Simulation summary

FePtNi2 [Pmmm], +1.6% biaxial strain in the (001) plane, other dimensions held by EAM (force field) → E(ε) − E(0) 7.605 meV atom⁻¹, average in-plane normal stress (+ tensile, − compressive) 6.324 GPa
Br6 Ge2 Mg1 [P-3m1] by rVV10 → stiffness matrix element C13 11.29 GPa, stiffness matrix element C33 27.94 GPa, stiffness matrix element C44 6.04 GPa, polycrystalline Poisson's ratio ν (Hill average) 0.298
Ge1 Hf1 O4 [I-4m2] by rSCAN → cell volume per atom 12.1 Å³/atom; vs experiment: Ge1 Hf1 O4 (I41/a): volume = 10.34 Å³/atom (diffraction)
rutile NbO₂ [P4₂/mnm], P = 6 GPa by PBEsol → cell volume per atom 11.3 Å³/atom; vs experiment: NbO2 (I41/a) at ambient pressure: volume = 11.69 Å³/atom (diffraction)
GeSiO4 [Cmmm], +1% uniaxial strain along [100] by GW (G0W0@PBE) → calculated VBM–CBM gap 5.47 eV
Hf2 O6 Th1 [P-31m] by r2SCAN → calculated VBM–CBM gap 5.12 eV
Mo2 S5 Se3 W2 [P3m1], biaxial ε∥ = +2.4%, (0001) plane by rVV10 (remark: without LO-TO splitting) → highest-frequency Γ mode without LO–TO splitting 407 cm^-1
Nb1 Ta1 W1 [Amm2] by MACE-MPA-0 (machine-learned potential) → cell volume per atom 17.5 Å³/atom